| formula | symmetry | case | method | calculated lowest direct bandgap [eV] | measured |
|---|---|---|---|---|---|
| InS | Pnnm | +3% [100] uniaxial strain, lateral dimensions fixed | DFT (r2SCAN) | 2.139 | unstrained InS (orthorhombic, Pnnm): smallest direct gap = 2.58 eV (single crystal, 10 K, optical absorption) |